Relaxed structures from a DFT study of Be on Y's site in YOF (R-3m)

They can include metastable forms and reference structures, such as a clean host or a free molecule. Learned potentials proposed many of the starting structures, and made any amorphous part.

A periodic cell (BeF22O22Y21, charge -1), relaxed in r2SCAN with forces of up to 0.13 eV/Å left:
66
Lattice="7.5924 -6.5752 0 -7.5924 -2.1917 6.2998 -1.8981 -7.6711 -6.2998" pbc="T T T"
F 0.044 -8.817 -5.646
Y 3.801 -13.17 -4.59
Y -1.895 -9.859 -4.601
Y 1.909 -9.862 -4.556
O -1.897 -7.657 -4.253
O 1.941 -14.197 -3.955
O 3.78 -11.037 -3.984
O -0.021 -10.926 -3.961
O 1.881 -7.651 -3.991
Be -1.889 -7.683 -2.578
O -1.892 -9.468 -2.352
O -5.711 -9.856 -2.337
O 1.926 -9.882 -2.327
O 5.675 -9.872 -2.32
O -3.455 -6.782 -2.33
O -0.324 -6.8 -2.336
O 0.035 -13.111 -2.242
Y -3.765 -10.843 -1.751
Y 3.862 -11.06 -1.73
Y -0.024 -10.834 -1.733
Y -5.563 -7.674 -1.718
Y 1.8 -7.711 -1.735
Y 5.665 -7.682 -1.728
Y -0.089 -4.502 -1.709
F 2.032 -12.091 -0.758
F -1.91 -11.871 -0.792
F 1.776 -5.56 -0.79
F -5.657 -12.017 -0.707
F -7.559 -8.776 -0.684
F 3.756 -8.831 -0.701
F -0.048 -2.209 -0.687
F -4.022 -8.916 -0.524
F 0.243 -8.907 -0.509
F -1.911 -5.23 -0.525
F -1.873 -14.12 0.615
F 0.007 -11.112 0.702
F 5.613 -7.702 0.658
F -5.732 -7.598 0.727
F 0.085 -4.38 0.729
F 3.708 -4.378 0.658
F -3.777 -11.047 0.777
F 1.979 -7.594 0.753
F -3.857 -4.368 0.786
F -1.903 -7.655 0.873
Y -7.582 -8.774 1.709
Y 3.773 -8.771 1.731
Y -0.036 -8.729 1.748
Y -1.896 -12.065 1.756
Y -3.769 -8.746 1.75
Y -5.719 -5.481 1.79
Y -1.901 -5.5 1.755
Y 1.912 -5.461 1.808
O -1.886 -9.889 2.307
O 1.848 -9.851 2.31
O -3.826 -6.562 2.341
O 0.036 -6.548 2.33
O -1.862 -3.271 2.311
O -7.602 -6.639 2.369
O -3.814 -8.778 4.04
O -5.73 -5.485 4.049
O -1.89 -5.458 4.035
O -0.026 -8.742 4.05
Y -3.804 -6.56 4.574
Y 0.02 -6.541 4.573
Y -5.715 -3.285 4.567
F -1.912 -7.653 5.643

A periodic cell (BeF22O22Y21, charge +1), relaxed in r2SCAN with forces of up to 0.12 eV/Å left:
66
Lattice="7.5924 -6.5752 0 -7.5924 -2.1917 6.2998 -1.8981 -7.6711 -6.2998" pbc="T T T"
F -0.112 -8.726 -5.519
Y 3.664 -13.084 -4.734
Y -1.919 -9.921 -4.577
Y 1.881 -9.829 -4.54
O -2.003 -7.592 -4.173
O -0.018 -10.955 -3.989
O 1.91 -7.621 -4.02
O 1.954 -14.152 -3.857
O 3.756 -11.032 -3.926
O -2.735 -7.17 -2.92
O 1.907 -9.831 -2.293
O 5.704 -9.79 -2.32
O -1.702 -9.511 -2.319
Be -1.444 -7.935 -2.269
O -0.194 -6.939 -2.294
O -0.033 -13.129 -2.201
Y 5.69 -7.623 -1.755
Y -3.838 -10.875 -1.701
Y -0.012 -10.864 -1.724
Y 3.849 -10.772 -1.68
Y 1.859 -7.676 -1.711
Y -0.109 -4.462 -1.666
Y -5.843 -7.795 -1.641
F 2.458 -12.358 -1.105
F -1.961 -11.869 -0.795
F 1.762 -5.533 -0.764
F 3.774 -8.742 -0.681
F -5.75 -11.989 -0.629
F -7.625 -8.802 -0.634
F -4.012 -8.806 -0.625
F -2.006 -5.293 -0.633
F -0.061 -2.205 -0.647
F 0.262 -8.94 -0.453
F -1.915 -14.131 0.634
F 0.115 -11.328 0.561
F 3.702 -4.39 0.647
F -5.816 -7.552 0.706
F 5.608 -7.647 0.674
F -0.005 -4.376 0.728
F -3.793 -11.026 0.753
F -1.905 -7.617 0.822
F 1.999 -7.561 0.793
F -3.909 -4.309 0.752
Y -1.888 -12.066 1.744
Y -7.542 -8.74 1.748
Y -3.744 -8.735 1.707
Y -1.951 -5.483 1.736
Y -0.031 -8.664 1.756
Y 3.76 -8.748 1.778
Y -5.732 -5.474 1.844
Y 1.884 -5.455 1.826
O -1.849 -9.879 2.246
O 1.805 -9.851 2.323
O -3.852 -6.553 2.313
O -0.016 -6.499 2.339
O -7.631 -6.664 2.435
O -1.884 -3.238 2.356
O -3.792 -8.754 4.005
O -1.976 -5.426 4.035
O -3.889 -2.241 3.993
O -0.043 -8.698 4.063
O -5.771 -5.482 4.065
Y -3.858 -6.555 4.553
Y -0.066 -6.493 4.58
Y -5.787 -3.306 4.583
F -1.944 -7.617 5.613

A periodic cell (BeF22O22Y21, charge +3), relaxed in r2SCAN with forces of up to 0.22 eV/Å left:
66
Lattice="7.5924 -6.5752 0 -7.5924 -2.1917 6.2998 -1.8981 -7.6711 -6.2998" pbc="T T T"
F -0.11 -8.781 -5.468
Y 3.68 -13.166 -4.742
Y -1.886 -10.034 -4.591
Y 1.917 -9.913 -4.551
Y 0.029 -6.622 -4.448
O -1.982 -7.745 -4.052
O 0.03 -10.991 -3.95
O 1.892 -7.695 -3.989
O 3.804 -11.156 -3.883
O 1.931 -14.166 -3.844
O -2.99 -7.894 -2.962
O 2.021 -9.886 -2.323
O 5.729 -9.86 -2.261
O -0.1 -13.216 -2.166
F -1.867 -10.414 -2.09
O -0.149 -6.71 -2.051
O -2.882 -6.843 -2.025
Y -4.006 -10.979 -1.694
Y 0.248 -11.039 -1.715
Y 3.879 -10.911 -1.672
Y 1.884 -7.729 -1.662
Y 5.661 -7.698 -1.749
Y 0.061 -4.404 -1.671
Y -5.853 -7.848 -1.614
Be -1.462 -6.898 -1.174
F 2.151 -12.243 -0.922
F 3.783 -8.825 -0.661
F 1.892 -5.496 -0.672
F -5.798 -12.026 -0.637
F -4.074 -8.975 -0.571
F -7.638 -8.885 -0.613
F -1.828 -5.36 -0.576
F 0.012 -2.28 -0.605
F 0.308 -9.102 -0.542
F -1.632 -7.601 0.242
F -0.125 -11.466 0.498
F -1.92 -14.128 0.593
F -3.634 -11.299 0.595
F -5.801 -7.666 0.737
F 5.643 -7.716 0.689
F -3.818 -4.423 0.731
F 3.785 -4.404 0.663
F 1.973 -7.621 0.76
F 0.038 -4.433 0.788
Y -3.809 -8.823 1.726
Y -0.028 -8.791 1.683
Y 3.757 -8.798 1.734
Y -5.689 -5.558 1.754
Y -1.893 -5.483 1.818
Y 1.88 -5.528 1.817
Y -1.878 -12.158 1.855
O 1.797 -9.952 2.224
O -1.91 -9.892 2.213
O -3.727 -6.662 2.266
O -0.044 -6.643 2.311
O -1.908 -3.287 2.347
O -7.581 -6.703 2.433
O -3.816 -8.821 4.022
O -0.043 -8.848 4.009
O -5.664 -5.533 3.984
O -3.944 -2.265 3.953
O -1.882 -5.478 4.125
Y -5.781 -3.37 4.546
Y -0.041 -6.719 4.554
Y -3.814 -6.641 4.563
F -1.921 -7.735 5.611

A periodic cell (BeF22O22Y21, charge +2, atomic moments summing to 0.9 μB), relaxed in r2SCAN with forces of up to 0.19 eV/Å left:
66
Lattice="7.5924 -6.5752 0 -7.5924 -2.1917 6.2998 -1.8981 -7.6711 -6.2998" pbc="T T T"
F 0.09 -8.895 -5.604
Y 3.757 -13.253 -4.7
Y -1.88 -9.879 -4.592
Y 1.937 -9.941 -4.559
Y -0.01 -6.655 -4.499
O -1.904 -7.684 -4.442
O 1.885 -7.708 -3.969
O 1.875 -14.212 -3.906
O 3.848 -11.211 -3.852
O 0.022 -10.958 -3.932
O -3.364 -7.862 -2.651
O 2.033 -9.906 -2.333
O 3.774 -6.628 -2.254
O -0.075 -13.216 -2.19
O 5.733 -9.856 -2.235
F -1.853 -10.403 -2.015
O -0.191 -6.727 -2.036
O -2.966 -6.814 -1.862
Y -3.981 -10.972 -1.697
Y 0.253 -11.05 -1.718
Y 3.888 -10.926 -1.66
Y -5.819 -7.854 -1.658
Y 1.866 -7.74 -1.674
Y 5.668 -7.692 -1.74
Y 0.057 -4.413 -1.664
Be -1.475 -6.917 -1.139
F 2.143 -12.24 -0.914
F -5.719 -12.096 -0.711
F 3.741 -8.843 -0.671
F 1.885 -5.502 -0.676
F 0.303 -9.108 -0.557
F -7.631 -8.877 -0.633
F 0.004 -2.242 -0.614
F -4.136 -9.045 -0.481
F -1.795 -5.355 -0.544
F -1.634 -7.623 0.269
F -1.905 -13.922 0.461
F -0.105 -11.432 0.528
F -3.643 -11.327 0.624
F 5.56 -7.764 0.644
F -5.794 -7.647 0.727
F 1.935 -7.637 0.739
F -3.803 -4.432 0.742
F 3.792 -4.408 0.678
F 0.049 -4.377 0.787
Y -0.024 -8.797 1.68
Y 3.737 -8.8 1.725
Y -3.826 -8.819 1.76
Y -5.696 -5.574 1.765
Y 1.877 -5.499 1.791
Y -1.868 -5.444 1.831
Y -1.876 -12.154 1.871
O 1.799 -9.965 2.222
O -1.918 -9.883 2.223
O -3.715 -6.652 2.285
O -0.033 -6.636 2.286
O -7.589 -6.715 2.44
O -1.888 -3.246 2.359
O -0.03 -8.853 3.992
O -5.665 -5.544 3.995
O -3.94 -2.275 3.953
O -1.846 -5.474 4.103
Y -0.02 -6.721 4.538
Y -3.785 -6.63 4.581
Y -5.768 -3.379 4.564
F -1.893 -7.734 5.618

A periodic cell (BeF22O22Y21, charge +2, atomic moments summing to 0.9 μB), relaxed in r2SCAN with forces of up to 0.32 eV/Å left:
66
Lattice="7.5924 -6.5752 0 -7.5924 -2.1917 6.2998 -1.8981 -7.6711 -6.2998" pbc="T T T"
F -0.513 -8.478 -5.104
Y 3.626 -13.096 -4.752
Y 1.871 -9.834 -4.542
O 0.057 -11.028 -4.086
O 3.708 -11.028 -3.931
O -2.381 -7.439 -2.676
O 0.027 -6.47 -2.451
O -1.914 -10.142 -2.376
O -3.525 -6.731 -2.416
O -0.005 -13.21 -2.311
O 5.683 -9.904 -2.251
O 1.865 -9.784 -2.218
Y -0.024 -11.025 -1.794
Y 5.724 -7.666 -1.789
Y 1.91 -7.61 -1.784
Y 0.034 -4.298 -1.785
Y -3.825 -10.946 -1.727
Y 3.772 -10.824 -1.699
Y -5.75 -7.789 -1.739
Be -1.102 -7.095 -1.545
F 2.073 -12.171 -0.94
F -0.312 -8.283 -0.831
F -7.579 -8.819 -0.69
F 3.889 -8.708 -0.656
F -1.704 -5.82 -0.749
F 1.868 -5.458 -0.73
F 0.044 -2.175 -0.702
F -1.835 -12.256 -0.562
F -3.983 -8.861 -0.646
F -5.956 -11.91 -0.536
F 0.129 -10.793 0.471
F 1.867 -7.692 0.602
F -5.721 -7.58 0.632
F -3.76 -4.429 0.574
F -0.052 -4.407 0.641
F 3.814 -4.38 0.591
F -3.792 -11.09 0.673
F -1.909 -14.546 0.937
F -1.943 -7.706 0.919
F -1.668 -0.996 0.884
Y -1.949 -12.095 1.739
Y -3.747 -8.782 1.666
Y 3.793 -8.776 1.713
Y -0.041 -8.747 1.661
Y -7.415 -8.61 1.651
Y -1.945 -5.546 1.735
Y 1.873 -5.524 1.7
Y -5.676 -5.421 1.667
Y -0.047 -2.428 1.754
O -5.66 -9.842 2.227
O 1.902 -9.838 2.233
O -7.585 -6.438 2.213
O -1.88 -9.965 2.275
O -3.862 -6.569 2.267
O -0.002 -6.551 2.284
O 3.802 -6.558 2.281
O -1.998 -3.358 2.251
O -0.023 -8.755 3.932
O -5.695 -5.443 3.938
O -3.835 -2.218 3.944
O -3.773 -8.768 3.979
O -1.95 -5.488 4.042
Y -3.843 -6.575 4.502
Y -0.023 -6.583 4.513
Y -5.737 -3.274 4.468
F -1.889 -7.703 5.591

A periodic cell (BeF22O22Y21, atomic moments summing to 0.8 μB), relaxed in r2SCAN with forces of up to 0.19 eV/Å left:
66
Lattice="7.5924 -6.5752 0 -7.5924 -2.1917 6.2998 -1.8981 -7.6711 -6.2998" pbc="T T T"
F 0.016 -8.811 -5.621
Y 3.861 -13.133 -4.662
Y -1.879 -9.884 -4.602
Y 1.921 -9.864 -4.584
O -1.884 -7.653 -4.095
O -0.005 -10.952 -3.976
O 3.813 -11.007 -4.013
O 1.92 -7.652 -4.022
O 2.011 -14.127 -3.896
Be -1.376 -7.969 -2.587
O 1.941 -9.869 -2.359
O -3.963 -6.616 -2.388
O -5.732 -9.861 -2.313
O 5.679 -9.866 -2.301
O -1.7 -9.503 -2.309
O -0.193 -6.924 -2.311
O 0.015 -13.14 -2.231
Y 3.792 -10.957 -1.731
Y -3.776 -10.864 -1.714
Y 0.035 -10.882 -1.698
Y 1.886 -7.706 -1.729
Y 5.681 -7.675 -1.73
Y -0.095 -4.498 -1.691
Y -5.741 -7.727 -1.611
F -1.909 -11.903 -0.812
F 1.771 -5.559 -0.769
F -5.663 -12.004 -0.702
F 3.769 -8.806 -0.684
F -0.048 -2.218 -0.669
F 1.945 -11.994 -0.646
F -3.977 -8.858 -0.574
F -7.604 -8.808 -0.65
F -1.976 -5.362 -0.636
F 0.384 -8.937 -0.459
F -1.862 -14.157 0.625
F 3.735 -4.389 0.641
F -0.035 -11.109 0.747
F -3.754 -11.024 0.73
F 5.644 -7.672 0.682
F -5.755 -7.602 0.714
F 0.027 -4.39 0.712
F 2.09 -7.548 0.826
F -3.794 -4.336 0.8
F -1.878 -7.661 0.861
Y -7.548 -8.779 1.705
Y -3.743 -8.747 1.73
Y -1.91 -5.506 1.732
Y -1.888 -12.058 1.766
Y 3.806 -8.785 1.765
Y -0.021 -8.733 1.754
Y -5.727 -5.475 1.793
Y 1.912 -5.446 1.807
O -1.883 -9.882 2.317
O 1.872 -9.861 2.311
O -3.837 -6.562 2.315
O 0.031 -6.539 2.32
O -7.606 -6.678 2.398
O -1.826 -3.246 2.357
O -3.79 -8.764 4.034
O -0.018 -8.745 4.048
O -1.922 -5.458 4.017
O -5.749 -5.492 4.06
Y -3.824 -6.563 4.561
Y -0.018 -6.532 4.556
Y -5.731 -3.307 4.565
F -1.898 -7.646 5.625

A periodic cell (BeF22O22Y21, charge -1), relaxed in r2SCAN with forces of up to 0.17 eV/Å left:
66
Lattice="7.5924 -6.5752 0 -7.5924 -2.1917 6.2998 -1.8981 -7.6711 -6.2998" pbc="T T T"
F 0.016 -8.813 -5.617
Y -1.884 -9.89 -4.598
Y 1.915 -9.869 -4.558
Y 3.776 -13.161 -4.493
O -1.886 -7.668 -4.097
O -0.006 -10.96 -3.964
O 3.798 -10.975 -4.017
O 1.898 -7.654 -4.004
Be -1.423 -7.951 -2.576
O -5.714 -9.881 -2.3
O 1.931 -9.877 -2.331
O 5.685 -9.871 -2.286
O -1.731 -9.508 -2.31
O -0.217 -6.911 -2.296
O -3.897 -6.524 -2.306
O 0.019 -13.139 -2.23
Y 3.807 -11.025 -1.703
Y -3.777 -10.859 -1.709
Y 0.024 -10.895 -1.701
Y -5.635 -7.657 -1.698
Y 1.857 -7.728 -1.708
Y 5.667 -7.677 -1.701
Y -0.091 -4.5 -1.682
F -1.907 -11.905 -0.785
F 1.775 -5.559 -0.762
F -5.665 -12.027 -0.676
F -7.595 -8.8 -0.653
F 3.765 -8.799 -0.66
F -0.041 -2.226 -0.659
F 1.893 -11.976 -0.61
F -3.967 -8.869 -0.567
F -1.911 -5.301 -0.554
F 0.29 -8.961 -0.476
F -1.863 -14.159 0.654
F -3.767 -11.01 0.742
F 5.662 -7.691 0.698
F -5.739 -7.608 0.719
F 0.055 -4.394 0.74
F 3.724 -4.402 0.683
F -0.052 -11.1 0.791
F 1.955 -7.61 0.755
F -3.814 -4.367 0.807
F -1.893 -7.661 0.884
Y -7.567 -8.776 1.694
Y -3.768 -8.75 1.742
Y -1.905 -12.068 1.786
Y 3.78 -8.771 1.761
Y -0.042 -8.749 1.763
Y -5.729 -5.483 1.805
Y -1.908 -5.506 1.762
Y 1.904 -5.49 1.808
O -1.909 -9.883 2.34
O 1.858 -9.861 2.324
O -3.835 -6.567 2.348
O 3.795 -6.59 2.323
O -7.601 -6.683 2.408
O 0.018 -6.56 2.351
O -1.831 -3.258 2.36
O -1.914 -5.462 4.046
O -3.81 -8.774 4.051
O -0.027 -8.758 4.065
O -5.738 -5.49 4.075
Y -3.812 -6.572 4.594
Y -0.01 -6.552 4.595
Y -5.717 -3.297 4.576
F -1.91 -7.653 5.662

A periodic cell (BeF22O22Y21, charge +1), relaxed in r2SCAN with forces of up to 0.21 eV/Å left:
66
Lattice="7.5924 -6.5752 0 -7.5924 -2.1917 6.2998 -1.8981 -7.6711 -6.2998" pbc="T T T"
F -0.538 -8.469 -5.057
Y 3.723 -13.119 -4.614
Y 1.893 -9.854 -4.547
O 0.076 -11.04 -4.098
O 3.754 -10.97 -3.969
O -2.497 -7.236 -2.807
O 0.046 -6.445 -2.476
O -1.908 -10.26 -2.388
O 0.025 -13.229 -2.316
O -3.743 -6.603 -2.277
O 5.696 -9.897 -2.24
O 1.875 -9.802 -2.231
Y -0.012 -11.047 -1.79
Y 5.713 -7.663 -1.755
Y 1.872 -7.626 -1.794
Y 0.04 -4.303 -1.785
Y -3.82 -10.956 -1.73
Y 3.793 -10.897 -1.721
Y -5.677 -7.776 -1.749
Be -1.216 -7.06 -1.7
F -0.405 -8.267 -0.942
F 1.984 -12.122 -0.827
F -1.709 -5.795 -0.778
F -7.56 -8.844 -0.689
F 1.876 -5.461 -0.713
F 0.068 -2.174 -0.7
F -3.959 -8.892 -0.633
F 3.887 -8.713 -0.647
F -1.791 -12.283 -0.542
F -5.956 -11.923 -0.533
F 0.085 -10.738 0.479
F 1.82 -7.717 0.576
F -5.698 -7.599 0.644
F -3.747 -4.444 0.572
F -0.05 -4.411 0.643
F 3.858 -4.399 0.625
F -3.771 -11.081 0.651
F -1.884 -14.528 0.875
F -1.938 -7.704 0.929
F -1.653 -1.017 0.877
Y -7.425 -8.601 1.644
Y -1.936 -12.073 1.738
Y -3.752 -8.781 1.675
Y 3.801 -8.785 1.697
Y -0.052 -8.738 1.667
Y -1.936 -5.555 1.734
Y 1.906 -5.532 1.701
Y -5.66 -5.421 1.66
Y -0.044 -2.438 1.776
O -5.66 -9.856 2.214
O 1.903 -9.841 2.229
O -7.571 -6.419 2.199
O -2.007 -3.373 2.241
O -1.893 -9.948 2.299
O -3.852 -6.572 2.283
O 3.806 -6.596 2.251
O 0.011 -6.547 2.293
O -0.019 -8.761 3.933
O -5.679 -5.452 3.946
O -3.825 -2.224 3.941
O -3.791 -8.774 3.99
O -1.938 -5.502 4.051
Y -3.827 -6.591 4.536
Y -0.007 -6.592 4.531
Y -5.726 -3.277 4.46
F -1.878 -7.72 5.621

A periodic cell (BeF44O44Y43, charge -1), relaxed in r2SCAN:
132
Lattice="-1.8981 -1.0959 12.5995 -11.3886 2.1917 -6.2998 3.7962 -10.9587 -6.2998" pbc="T T T"
O -7.582 -8.763 -10.402
Be -7.11 -9.039 -8.894
O -5.911 -7.988 -8.627
O -7.58 -4.398 -8.621
Y -3.844 -8.81 -8.027
Y -5.779 -5.578 -8.014
F -3.906 -6.64 -7.076
F -1.921 -9.885 -6.991
F -9.467 -3.286 -6.975
F -7.6 -6.403 -6.893
F -0.018 -8.766 -5.617
F -3.729 -8.697 -5.57
F -9.54 -5.461 -5.572
F -5.633 -5.479 -5.583
F -1.951 -5.49 -5.646
F -7.583 -2.185 -5.606
F -9.454 1.083 -5.642
F -7.578 -8.766 -5.462
Y -1.901 -9.861 -4.556
Y -5.714 -9.842 -4.584
Y -7.595 -6.606 -4.594
Y 0.005 -6.575 -4.56
Y -9.482 -3.292 -4.559
Y -5.683 -3.302 -4.569
Y -7.572 -0.008 -4.588
Y 1.881 -9.851 -4.53
Y -3.784 -6.573 -4.544
O 1.907 -7.627 -4.055
O -5.666 -7.656 -3.986
O -1.872 -7.657 -3.983
O -7.585 -4.388 -4.013
O -3.774 -4.369 -3.986
O -9.5 -1.096 -4.016
O -5.669 -1.106 -4.025
O 1.769 -9.784 -2.363
O -7.556 -0.017 -2.357
O -5.683 -9.858 -2.283
O -1.893 -9.863 -2.287
O -7.589 -6.576 -2.28
O -3.779 -6.565 -2.279
O 0.017 -6.577 -2.282
O -9.48 -3.268 -2.289
O -5.69 -3.29 -2.293
O -1.879 -3.274 -2.285
O -3.789 0.004 -2.296
O -11.212 0.36 -2.333
Y 0.051 -10.946 -1.732
Y -9.502 -7.658 -1.74
Y -5.681 -7.663 -1.739
Y -1.876 -7.673 -1.722
Y 1.917 -7.723 -1.727
Y -7.594 -4.381 -1.745
Y -3.782 -4.375 -1.728
Y 0.01 -4.402 -1.738
Y -5.681 -1.1 -1.747
Y -1.883 -1.078 -1.749
Y -9.47 -1.024 -1.735
F -7.583 -8.772 -0.694
F -3.785 -8.762 -0.675
F -9.497 -5.461 -0.693
F -5.675 -5.464 -0.672
F -1.891 -5.47 -0.676
F -7.588 -2.175 -0.689
F -3.795 -2.196 -0.698
F 0.021 -2.184 -0.7
F -0.027 -8.742 -0.646
F -9.198 0.931 -0.53
F -0.041 -10.909 0.715
F -9.474 -7.654 0.666
F -5.689 -7.657 0.678
F -1.914 -7.645 0.716
F -7.589 -4.413 0.695
F -3.765 -4.366 0.717
F 0 -4.379 0.672
F -9.515 -1.19 0.722
F -5.695 -1.116 0.68
F -1.901 -1.106 0.661
Y -7.578 -8.775 1.671
Y -0.013 -8.75 1.747
Y -9.483 -5.488 1.73
Y -11.38 -2.195 1.744
Y -7.598 -2.193 1.735
Y -3.797 -2.183 1.732
Y 0.021 -2.19 1.672
Y -3.795 -8.759 1.753
Y -5.703 -5.488 1.764
Y -1.896 -5.455 1.767
O -1.917 -9.851 2.309
O -5.694 -9.844 2.288
O 1.871 -9.841 2.306
O -7.581 -6.651 2.337
O -3.801 -6.562 2.306
O -0.015 -6.542 2.308
O -9.48 -3.313 2.304
O -5.699 -3.303 2.286
O -1.825 -3.242 2.335
O -11.381 -0.022 2.303
O -7.594 -0.005 2.284
O -3.817 -0.022 2.26
O -3.811 -8.762 4.028
O -0.019 -8.737 4.022
O -5.726 -5.496 4.031
O -1.916 -5.431 4.027
O -11.382 -2.208 4.003
O -7.585 -2.201 4.009
O -3.804 -2.201 3.974
Y -11.375 -0.002 4.542
Y -1.912 -9.853 4.575
Y -3.809 -6.559 4.572
Y -0.007 -6.534 4.564
Y -9.481 -3.315 4.561
Y -5.693 -3.301 4.564
Y -1.866 -3.161 4.578
Y -7.58 -0.001 4.556
F 0.006 -4.244 5.499
F -0.002 -10.947 5.604
F -1.903 -7.647 5.624
F -7.616 -4.423 5.612
F -3.777 -4.347 5.615
F -9.474 -1.111 5.595
F -5.693 -1.111 5.617
F -2.057 -1.171 5.695
F 0.009 -6.495 6.944
F -5.695 -3.304 6.976
F -1.861 -3.333 7.009
F -7.593 0.005 6.986
Y -3.784 -4.37 8.033
Y -5.68 -1.087 8.025
Y -1.864 -1.066 7.996
O -1.909 -5.498 8.59
O -3.786 -2.184 8.575
O -1.884 -1.085 10.306

A periodic cell (BeF44O44Y43, charge +1), relaxed in r2SCAN:
132
Lattice="-1.8981 -1.0959 12.5995 -11.3886 2.1917 -6.2998 3.7962 -10.9587 -6.2998" pbc="T T T"
O -7.672 -8.719 -10.465
Be -7.102 -9.043 -8.572
O -5.866 -8.021 -8.626
O -7.548 -4.343 -8.627
Y -3.811 -8.826 -8.011
Y -5.761 -5.585 -8.014
F -3.903 -6.649 -7.06
F -1.906 -9.896 -6.973
F -7.683 -6.442 -6.975
F -9.445 -3.25 -6.977
F -0.026 -8.763 -5.639
F -3.71 -8.715 -5.557
F -5.677 -5.501 -5.617
F -1.938 -5.51 -5.648
F -7.569 -2.183 -5.609
F -9.56 1.139 -5.551
F -7.576 -8.779 -5.523
Y 1.803 -9.81 -4.753
Y -5.714 -9.847 -4.584
Y -7.582 -6.621 -4.614
Y -3.792 -6.577 -4.568
Y -5.693 -3.305 -4.573
Y -7.57 -0.019 -4.568
Y -1.916 -9.86 -4.526
Y -0.006 -6.561 -4.538
Y -9.477 -3.297 -4.525
O -5.673 -7.661 -4
O -1.857 -7.665 -3.981
O -7.604 -4.409 -4.029
O -3.785 -4.383 -4.006
O -9.492 -1.116 -4.011
O -5.674 -1.108 -4.012
O 1.87 -7.739 -3.93
O 2.981 -10.471 -2.921
O -5.703 -9.85 -2.275
O -7.58 -6.582 -2.294
O -3.775 -6.576 -2.3
O -9.462 -3.271 -2.261
O -5.698 -3.303 -2.304
O -1.894 -3.27 -2.303
O -7.551 -0.027 -2.338
O -3.786 0.003 -2.293
O -11.162 0.338 -2.319
O -1.93 -9.87 -2.235
O 0.006 -6.536 -2.232
Y -1.888 -1.089 -1.775
Y -9.468 -7.658 -1.75
Y -5.685 -7.661 -1.746
Y -1.909 -7.652 -1.746
Y 1.968 -7.486 -1.678
Y -7.584 -4.396 -1.742
Y -3.792 -4.378 -1.739
Y -0.019 -4.353 -1.735
Y -5.672 -1.113 -1.739
Y -9.443 -1.041 -1.705
F 0.535 -9.078 -1.162
F -7.596 -8.765 -0.668
F -3.798 -8.729 -0.655
F -9.49 -5.473 -0.688
F -5.657 -5.472 -0.669
F -1.926 -5.467 -0.661
F -3.804 -2.208 -0.698
F 0 -2.177 -0.672
F -7.536 -2.177 -0.642
F -9.214 0.955 -0.532
F -1.691 -7.763 0.572
F -0.092 -10.855 0.685
F -5.704 -7.66 0.694
F -9.508 -7.645 0.673
F 1.762 -7.635 0.681
F -7.594 -4.443 0.712
F 0.004 -4.389 0.679
F -3.758 -4.346 0.744
F -9.514 -1.167 0.725
F -1.94 -1.097 0.664
F -5.615 -1.075 0.757
Y -7.512 -8.757 1.701
Y -3.782 -8.78 1.735
Y -9.471 -5.488 1.734
Y -5.682 -5.494 1.746
Y 0.035 -2.257 1.712
Y -11.382 -2.187 1.748
Y -7.593 -2.192 1.741
Y -3.788 -2.198 1.738
Y 0.011 -8.761 1.811
Y -1.875 -5.461 1.766
O -5.665 -9.853 2.283
O -1.917 -9.85 2.319
O 1.892 -9.847 2.293
O -7.585 -6.654 2.343
O -3.743 -6.596 2.258
O -0.01 -6.546 2.348
O -9.482 -3.298 2.299
O -5.707 -3.317 2.287
O -11.39 -0.013 2.306
O -7.593 0 2.297
O -1.817 -3.253 2.352
O -3.73 0.063 2.398
O -3.808 -8.762 4.027
O -0.003 -8.754 4.029
O -5.703 -5.538 4.008
O -1.912 -5.435 4.035
O -3.83 -2.27 3.969
O -11.397 -2.191 4.006
O -7.591 -2.186 4.025
Y -11.399 0.013 4.546
Y -1.931 -9.849 4.555
Y -3.786 -6.578 4.567
Y 0.001 -6.54 4.591
Y -5.725 -3.363 4.561
Y -9.468 -3.257 4.563
Y -1.87 -3.198 4.597
Y -3.926 -0.159 4.625
Y -7.631 0.01 4.571
F 0.003 -4.283 5.532
F -0.004 -10.952 5.583
F -1.883 -7.657 5.638
F -7.603 -4.437 5.598
F -3.786 -4.366 5.62
F -5.701 -1.154 5.612
F -9.531 -1.074 5.632
F -2.071 -1.093 5.619
F 0.016 -6.575 7.012
F -5.709 -3.308 6.976
F -1.869 -3.29 6.981
F -7.578 -0.009 6.973
Y -3.801 -4.372 8.012
Y -5.695 -1.095 8.043
Y -1.855 -1.069 7.982
O -1.917 -5.488 8.584
O -3.787 -2.174 8.551
O -1.895 -1.083 10.296
